First-principles data

| Crystal | Symmetry | Case | Functional | Remark | Result | observed |
|---|---|---|---|---|---|---|
| InAl$_4$AsPSb$_3$ | Cm, monoclinic | - | HSE06 | - | mean distance from As to its 4 nearest neighbours 2.507 Å; mean distance from P to its 4 nearest neighbours 2.438 Å | - |
| MgZn$_3$S$_3$Te | Pm, monoclinic | neutral zinc vacancy (V$_\text{Zn}$) (site 2 of 3), 32-atom cell, chemical potentials of the pure elements | PBEsol | - | formation energy 2.9 eV | - |
| UAl3 | Pm-3m | Si substituting for Al, 1 in 24 | LDA | not the ground state | substitution energy -0.5 eV | - |
| ScCoP | P31m, trigonal | - | WC | doubtful: the result may owe much to the strain of another method's geometry | largest spin moment on one atom 0.569 μB | - |
| beta-indium(II) selenide | - | selenium-site niobium (Nb$_\text{Se}$), substitution level 1/16 | HSE06 | doubtful | theoretical widest gap near the Fermi level 0.248 eV | InSe (P63/mmc): band gap = 1.34 eV (as the energy of the lowest free exciton, at 17 K, by optical absorption, on a single crystal) |
| Sc$_2$ZnAl | P4/mmm, tetragonal | - | PET-MAD-S 1.6 (machine-learned potential) | - | bulk modulus 74 GPa | - |
| CuRhAl$_3$ | P3m1, trigonal | - | PET-OMat-S (machine-learned potential) | - | energy of mixing from Cu2Al3 and Rh2Al3 in the P-3m1 structure -92.52 meV/atom | - |
| In$_2$Ga$_3$Al$_3$N$_8$ | Cm, monoclinic | neutral aluminum on the gallium site (Al$_\text{Ga}$) (site 2 of 3), 32-atom cell, chemical potentials of the pure elements | PET-OMat-S (machine-learned potential) | - | formation energy -1.8 eV | - |
| BaYAgTe$_3$ | Cmcm, orthorhombic | tellurium-site arsenic (As$_\text{Te}$) (3-fold site), substitution level 1/18 | rev-vdW-DF2 | - | theoretical widest gap near the Fermi level 0.718 eV; theoretical gap between filled and empty levels 0.000 eV | - |
| (010)-oriented CaAgGe$_2$ surface | P2$_1$/m, monoclinic | 8.5 Å thick layer | vdW-DF2 | - | work function 4.3 eV | - |
| MgCdZn6S8 | P-42m | neutral S vacancy (next to 1 Mg and 3 Zn), 32-atom cell, from the pure elements | HSE06 | doubtful: it includes the strain energy of another functional's geometry | formation energy 3.9 eV | - |
| LiNaPb$_2$Br$_4$Cl$_2$ | P1, triclinic | - | PBEsol | - | volume 29 Å³/atom | - |
| PdF4 | I41md | Ir substituting for Pd, 1 in 8 | HSE06 | - | theoretical widest gap near the Fermi level 1.527 eV; theoretical gap between filled and empty levels 1.527 eV; net spin moment of the cell 1 μB; largest spin moment on one atom 0.591 μB | - |
| Mn$_3$Co$_7$ | P4/mmm, tetragonal | - | PET-OMat-S (machine-learned potential) | not the ground state | volume 11 Å³/atom | - |
| (11$\bar{2}$0)-oriented Mn$_4$AuC$_2$As surface | P$\bar{6}$m2, hexagonal | 5.9 Å thick layer | HSE12s | - | work function 4.3 eV | - |
| LaSnO | P4/nmm, tetragonal | oxygen-site nitrogen (N$_\text{O}$), substitution level 1/8 | PBEsol | - | substitution energy 3.9 eV | - |
| PbZnS$_2$ | P3m1, trigonal | sulfur-site phosphorus (P$_\text{S}$) (site 4 of 4), substitution level 1/16 | rVV10 | doubtful | net spin moment of the cell 0.208 μB; largest spin moment on one atom 0.024 μB | - |
| Hf$_2$SnS$_3$Se$_3$ | P3m1, trigonal | tin-site aluminum (Al$_\text{Sn}$), substitution level 1/4 | HISS | - | theoretical widest gap near the Fermi level 1.050 eV; theoretical gap between filled and empty levels 0.000 eV | - |
| HfZrSe$_3$Te | C2/m, monoclinic | nanosheet, 3L | r2SCAN-L | - | electron affinity 5.1 eV | - |
| PdSeS | P3m1 | - | r2SCAN+D3(BJ) | - | density of states within about 0.4 eV of the Fermi level 0.335 states/eV per atom; energy of mixing from PdSe2 and PdS2 in the P-3m1 structure 5.109 meV/atom | - |
| RhTaO$_4$ | P2/c, monoclinic | - | HSE06 | - | volume 11 Å³/atom | - |
| Sr$_2$Pd$_4$CuSi$_3$ | P$\bar{4}$m2, tetragonal | neutral copper on the silicon site (Cu$_\text{Si}$) (5-fold site), 30-atom cell, chemical potentials of the pure elements | PET-MAD-S 1.6 (machine-learned potential) | - | formation energy 1.2 eV | - |
| In$_2$Ga$_3$BAs$_6$ | Pmm2, orthorhombic | neutral arsenic vacancy (V$_\text{As}$) (site 2 of 6), 24-atom cell, chemical potentials of the pure elements | BEEF-vdW | doubtful: it includes the strain energy of another functional's geometry | formation energy 1.5 eV | - |
| Sr$_2$GeO$_4$ (strontium orthogermanate) | P2$_1$/c, monoclinic | strontium-site rubidium (Rb$_\text{Sr}$) (8-fold site), substitution level 1/8 | DD-RSH-CAM | - | theoretical gap between filled and empty levels 4.820 eV; net spin moment of the cell 1 μB; largest spin moment on one atom 0.498 μB | - |